Sn5Ge6Si3 in R3m, -1.5% biaxial strain in the (0001) plane, other dimensions held by GFN1-xTB (tight binding) => energy relative to the unstrained cell 5.573 meV/atom, mean in-plane stress, positive in tension -2.350 GPa
Li3Bi in P63/mmc, +0.8% uniaxial strain along [11-20] by vdW-DF-C09 (remark: without LO-TO splitting) => top optical phonon 414 cm-1
Se in P3121 by PET-OMat-S+D3(BJ) (machine-learned potential) => volume 25.3 Å³/atom; vs measured: volume = 27.26 Å³/atom (diffraction)
CdCrSe2 in R3m, -1% uniaxial strain along [11-20] by SevenNet-0 (machine-learned potential) => energy relative to the unstrained cell 0.191 meV/atom, uniaxial stress, positive in tension -0.219 GPa
MoReTe4 in P-6m2, at 3 GPa by PBE+D3(BJ) => net moment 0.00 μB/atom
Pd3IrPt2Ge3 in Pm, -3% biaxial strain in the (010) plane by DFT-r2SCAN (remark: doubtful) => energy relative to the unstrained cell 19.83 meV/atom
TaS2 (tantalum disulfide), 2D slab by DFT-r2SCAN => work function 5.13 eV
MnPdNi2 in I4/mmm by SevenNet-0 (machine-learned potential) (remark: without LO-TO splitting) => top optical phonon 225 cm-1
LiNaO in P4/nmm by GW (G₀W₀@LDA) => calculated band gap 5.96 eV
HfSiTe (hafnium silicon telluride), 2D slab by DFT (LDA) (remark: doubtful) => density of states within about 0.2 eV of the Fermi level 0.312 states/eV per atom
RuAsSb in Pmn21 by rev-vdW-DF2 => lowest optical phonon at the zone centre (negative if imaginary) 93.87 cm⁻¹
LaFe4Sn2 in P42/mnm by DFT-PBE => energy of formation -0.04 eV/atom
TiW3Si8 in Immm by PET-OMat-S (machine-learned potential) => shear modulus (Hill average) 143.4 GPa, Young's modulus (Hill average) 345.7 GPa, Poisson's ratio (Hill average) 0.205, longitudinal speed of sound in a polycrystal 6.829 km/s, transverse speed of sound in a polycrystal 4.159 km/s, elastic Debye temperature 570.9 K
Si3C5 in P-43m, -0.75% biaxial strain in the (001) plane by Tersoff (force field) => volume 9.1 Å³/atom
hcp Ru in P63/mmc, -1.6% biaxial strain in the (10-10) plane by GFN1-xTB (tight binding) => lowest optical phonon at the zone centre (negative if imaginary) 166.8 cm⁻¹
ordered InSe0.75S0.25 in Pm-3m, +3% uniaxial strain along [111], other dimensions held by DFT-r2SCAN => density of states within about 0.2 eV of the Fermi level 0.488 states/eV per atom, uniaxial stress, positive in tension 2.259 GPa